Calculated properties

| compound | symmetry | experiment | theory | atomic volume [Å3/atom] |
|---|---|---|---|---|
| B-tantalum pentoxide | C2/c | Ta2O5 (Pmmm): volume = 12.73 Å³/atom (diffraction) | DFT (PBEsol) | 12.0 |
| WRh₃ | Pmmn | WRh3 (P63/mmc): volume = 14.00 Å³/atom (diffraction) | DFT (PBEsol) | 13.9 |
| BaAg₂VSe₂S₂ | C2 | - | SevenNet-l3i5 (machine-learned potential) | 26.0 |
| GaGeSe | R3̄m | - | rVV10 | 25.4 |
| AgCu₃Ni₂Sn₂ | R3̄m | - | DFT (PBEsol) | 14.0 |
| PtTa₂Te₆ | C2/m | - | r²SCAN+rVV10 | 27.5 |
| CsNaCuP | P2₁/m | - | DFT (PBEsol) | 27.5 |
| Ba₃FeTa₂O₉ | P3̄m1 | - | SevenNet-l3i5 (machine-learned potential) | 14.3 |